compound & symmetry & theory & remark & formation energy [eV/atom] & experimental value \\
\hline
BiRhBr$_{6}$ & C2 & PET-OMat-S+D3(BJ) (machine-learned potential) & - & -0.84 & - \\
Ta$_{2}$CrMo$_{2}$Fe & C2/m & MS1 & doubtful: it includes the strain energy of another functional's geometry & 0.07 & - \\
TaAlCoCu$_{3}$ & R3m & DFT-r2SCAN & - & -0.03 & - \\
gadolinium tritelluride (GdTe$_{3}$) & Cmcm & rVV10 & - & -0.93 & formation enthalpy -385.9 kJ/mol (298 K, EMF of concentration cells against a GdTe electrode) \\